DFT results

## PbPtTi [F-43m]
r²SCAN results
volume: 20.8 Å³ per atom

## Nb3N4 [P-3]
r²SCAN results
volume: 11.4 Å³ per atom

## Mo3GaO6 [R-3]
r²SCAN results
volume: 12.3 Å³ per atom

## Sn3SbAs [P21/m]
r2SCAN+rVV10 results
volume: 27.1 Å³ per atom

## In2S3 [Cc]
r2SCAN+rVV10 results
volume: 25.9 Å³ per atom
experiment: In2S3 (R-3c): volume 21.83 Å³/atom (diffraction)

## Ba2NiPdO5 [C2/c]
r2SCAN+U results
volume: 15.5 Å³ per atom

## Mn4TiN4 [P-43m]
r²SCAN results
volume: 11.7 Å³ per atom

## Bi2O3 [C2/c]
r²SCAN results
volume: 16.9 Å³ per atom
experiment: Bi2O3 (P-421c): volume 16.88 Å³/atom (diffraction)

## PbTl5Si3 [P21/m]
r²SCAN results
volume: 27.0 Å³ per atom

## RuGd3O7 [Cmc21]
r²SCAN results
volume: 13.2 Å³ per atom
experiment: RuGd3O7 (Cmcm): volume 13.11 Å³/atom (diffraction)

## AlHTe [C2/m]
r2SCAN+rVV10 results
volume: 21.4 Å³ per atom

## PtZrIrS5 [P3m1]
r2SCAN+rVV10 results
volume: 20.3 Å³ per atom